Simulation summary

CuFeCoGe₂ in Pmma by DFT-r2SCAN => N(E) within ~0.4 eV of E_F 0.565 states/eV per atom, polycrystalline Poisson's ratio ν (Hill average) 0.272, polycrystalline longitudinal elastic wave velocity v_l 6.121 km s⁻¹, shear sound speed (polycrystalline) 3.427 km s⁻¹, Debye temperature from elastic constants 488.8 K
ScSeS in C2/m, neutral Sc vacancy defect, 36-site supercell by DFT-PBEsol => N(E) within ~0.4 eV of E_F 0.251 states/eV per atom
Mg₁₄CuBi in P-6m2, Li-on-Mg substitution (next to 12 Mg), site fraction 1/28 by MACE-MPA-0 (machine-learned potential) => substitution energy E_sub -0.10 eV
CdSnBiSb in I2₁2₁2₁ by DFT-PBEsol => alloy formation enthalpy from the I-42d parent compounds CdSnBi₂ and CdSnSb₂ -0.020 meV/atom
Ru₂Co₃Ni in P3m1, (11-20) surface, 5.2 Å thick layer by DFT-HSE06 (remark: doubtful) => work function φ 4.34 eV
InGa₇P₇As in Cm, neutral Ga on the P site (site 1 of 4), 32-atom supercell, elemental reference states by DFT (LDA) (remark: doubtful: it includes the strain energy of another functional's geometry) => defect formation enthalpy ΔH_f 2.36 eV
SnTaNbO6 in Cm, neutral O vacancy (site 5 of 6), 27-atom cell by r2SCAN50 => computed widest band gap in the vicinity of the Fermi level 4.992 eV, computed HOMO-LUMO gap 4.992 eV
praseodymium tetraboride (PrB₄) in P4/mbm, (100) surface, 3.6 Å thick layer by MACE-MPA-0 (machine-learned potential) => E_surf 1.75 J/m^2
Zn2SiO4 in I-42d, Cr substituting for Si, 1 in 4 by DFT-PBEsol => substitution energy E_sub 3.68 eV
SrCaAg in C2/m, (001) surface, 7.2 Å thick layer by DFT-HSE06 (remark: doubtful: it includes the strain energy of another functional's geometry) => E_surf 0.53 J/m^2
B₄As₃P in P-43m by WC => conduction-band effective mass 0.30 mₑ
spinel magnesium orthogermanate by DFT-HSE06 => atomic volume 10.0 Å³ per atom [measured: volume 10.01 Å³/atom (diffraction)]
FeB-type TiSi in Pnma, Mg substituting for Si, 25% Mg by DFT-r2SCAN => unit-cell edge length a 6.721 Å, b-axis length 3.687 Å, lattice parameter c 5.110 Å, average bond length at the dopant site (9 nearest neighbors) 2.710 Å, change in average atomic volume 7.381 %
NiHfAs₂, (100) thin film, ≈10-Å-thick layer with the outermost As substituted by Bi, indices in the ordered crystal's lattice basis by HSEsol => computed VBM–CBM gap 0.00 eV
B11 TiAu, Bi-on-Au substitution, 12.5% Bi-doped by DFT-r2SCAN => N(E) within ~0.4 eV of E_F 0.668 states/eV per atom
FeNiB in Pnma by DFT-PBEsol => incompressibility 268 GPa
RbCdIrCl6 in P312, neutral Cl vacancy, 27-atom cell by DFT-PBEsol => computed widest band gap in the vicinity of the Fermi level 0.970 eV, computed HOMO-LUMO gap 0.970 eV
AlB2-type YB2 in P6/mmm, Sr substituting for Y, 1 in 8 by r2SCAN+rVV10 => N(E) within ~0.4 eV of E_F 0.318 states/eV per atom
In₈P₂SnAs₅ in P2, dopants close together by DFT-r2SCAN (remark: doubtful) => E_int of the pair (< 0 for attraction) -0.363 eV
Au₁₃Cu₂ in P-1 by DFT-PBEsol => incompressibility 173 GPa
GeSbF₅ in P1 by SCAN (remark: doubtful: it includes the strain energy of another functional's geometry) => ΔH_f -2.33 eV/atom
NaF₃ in R-3m, O-on-F substitution (4-fold site), site fraction 1/24 by DFT-PBEsol => substitution energy E_sub 2.10 eV
LaPdSi in P6₃/mmc, (11-20) surface, 4.2 Å thick layer by DFT-HSE06 => work function φ 3.59 eV
WTi₂VC₄ in P-1 by r2SCAN+rVV10 => N(E) within ~0.4 eV of E_F 0.368 states/eV per atom
TiV₆Mn₂ in C2/m, (100) surface, 17.6 Å thick layer by DFT-r2SCAN => work function φ 4.11 eV
Zr₃AlC₂ MAX phase, In-on-Zr substitution (6-fold site), site fraction 1/18 by r2SCAN-L => N(E) within ~0.4 eV of E_F 0.305 states/eV per atom
Cd6HgS4Se3 in R3m, neutral Hg-on-S antisite (site 1 of 4), 42-atom cell, from the pure elements by MACE-MPA-0+D3(BJ) (machine-learned potential) => defect formation enthalpy ΔH_f 2.78 eV
Ba2NiF6 in P-3m1 by DFT-HSE06 => maximum spin magnetic moment on a single atom 1.790 μB [measured: Ba2NiF6 (tetragonal, I4/mmm): ordered moment 1.9 μB (for Ni, 4.2 K)]
PtTe₅ in P2/m by r2SCAN+rVV10 => N(E) within ~0.4 eV of E_F 0.279 states/eV per atom
Mg₂Zr₂PdPt₃ in Imm2 by BEEF-vdW => ΔH_f -0.84 eV/atom
marcasite-type cobalt diselenide, (010) surface, 11.4 Å thick layer by BEEF-vdW => work function φ 5.42 eV
Sb4SSeTe4, neutral Sb vacancy (site 2 of 4) in a sheet, 20-atom cell by DFT-PBEsol (remark: doubtful) => total magnetic moment per cell 0.146 μB, maximum spin magnetic moment on a single atom 0.013 μB